Simulation summary

| Crystal | Space group | Method | Result | experimental value |
|---|---|---|---|---|
| La2Ni3RuSn4 | #115 | DFT (r2SCAN) | reflectivity (450 nm) 42 %; reflectivity (550 nm) 49 %; reflectivity (633 nm) 53 %; reflectivity (650 nm) 54 % | - |
| YCoRh2Ga4 | #166 | DFT (r2SCAN) | (ρλ)_max (worst transport axis) 68.2 ×10⁻¹⁶ Ω m² | - |
| Y3MgIn2 | #123 | DFT (r2SCAN) | magnitude of e²qQ/h at the In site 92.1 MHz; highest nuclear quadrupole resonance frequency of indium 15.3 MHz | - |
| barium stannate (BaSnO3) | #62 | DFT (r2SCAN) | band-gap shift per unit pressure 23.0 meV/GPa; calculated volume deformation potential of the band gap a_V -1.31 eV; calculated derivative of the smallest direct gap with respect to ln V -1.54 eV; bulk modulus 56.7 GPa | BaSnO3 (cubic perovskite, Pm-3m): bulk modulus 176 GPa (powder, 300 K, high-pressure synchrotron x-ray diffraction) |
| Ca2MgPt2Ge3 | #8 | DFT (r2SCAN) | absorption cross section per unit volume of a small sphere in water from 400 to 700 nm 18 μm²/μm³; absorption cross section per unit volume of a small sphere in water from 700 to 1350 nm 6.8 μm²/μm³ | - |
| KCdPuTe3 | #63 | r2SCAN+rVV10 | hole mass parallel to the c-axis 0.35 m0; m_h* (∥ a) 0.79 m0; hole effective mass along [010] 1.4 m0 | - |
| HfZr2TiCu2 | #99 | DFT (r2SCAN) | g(E_F) 0.54 per eV per atom | - |
| Hf3TiZn2 | #99 | DFT (r2SCAN) | closest Ti–Zn contact distance 2.74 Å; closest Hf–Zn contact distance 2.88 Å | - |
| La3PuO4Cl4 | #25 | r2SCAN+U | cell volume per atom 19 Å^3/atom | - |
| Gd2Co3Ge5 | #15 | DFT (r2SCAN) | closest Co–Ge contact distance 2.32 Å; closest Gd–Ge contact distance 2.89 Å | - |
| Ca2HfPt4Ge3 | #115 | DFT (r2SCAN) | Re(ε) at 633 nm 4.5; imaginary part of the dielectric constant at a wavelength of 633 nm 13 | - |
| InGaNpCl6 | #102 | r2SCAN+U | magnetization M 0.0 μB per atom | - |
| GdCmS3 | #62 | DFT (r2SCAN) | cell volume per atom 23 Å^3/atom | - |
| InSnICl2 | #1 | r2SCAN + spin-orbit coupling | spin-orbit-induced spin splitting in the valence band 170 meV; SOC-induced conduction-band spin splitting 43 meV; conduction-band spin-splitting coefficient α 0.56 eV Å | - |
| Rb3SiS3 | #12 | r2SCAN+rVV10 | avg. Bader charge (Rb) 0.81 e; avg. Bader charge (Si) 1.98 e; avg. Bader charge (S) -1.47 e | - |
| Li6OF4 | #63 | DFT (r2SCAN) | conduction-band density-of-states effective mass 1.1 m0; conduction band effective density of states N_c at room temperature 2.8e+19 per cm³; E_CB2 − E_CB1 0.01 eV; effective mass of a hole (m*_h) 1.7 m0; hole DOS mass m_dh 11 m0; hole effective density of states (Nv) at room temperature 8.6e+20 per cm³ | - |